1. PdBa2GeO6 (space group Fm-3m, no. 225): r2SCAN+rVV10 bulk modulus 161 GPa
2. TmCuO2 (space group Pnnm): DFT-r2SCAN bulk modulus 125 GPa
3. Ca2MnSnO6 (space group P21/c): r2SCAN+U bulk modulus 178 GPa
4. Li6HfZr2N6 (space group P-31m): DFT-r2SCAN bulk modulus 144 GPa
5. KCdF3 (space group Pnma): r2SCAN+rVV10 bulk modulus 58 GPa
6. Hf5Rh2In4 (space group Pbam): DFT-r2SCAN bulk modulus 126 GPa
7. CaSi4O9 (space group P-1, no. 2): DFT-r2SCAN bulk modulus 41 GPa
8. W8Ta (space group I4/mmm, no. 139): DFT-r2SCAN bulk modulus 306 GPa
9. paramontroseite vanadium dioxide (space group Pnma, no. 62): DFT-r2SCAN bulk modulus 90 GPa [measured: VO2 (monoclinic M1, P21/c): bulk modulus 194 GPa (single crystal, 300 K, single-crystal XRD equation of state)]
10. Al2Cu2Sr (space group I4/mmm, no. 139): DFT-r2SCAN bulk modulus 66 GPa
11. HfSeS (space group F-43m): r2SCAN+rVV10 bulk modulus 48 GPa
12. NbN (space group Pm-3m): DFT-r2SCAN bulk modulus 266 GPa [measured: NbN (hexagonal epsilon-NbN, P63/mmc): bulk modulus 373.3 GPa (ceramic, 300 K, ultrasonic interferometry)]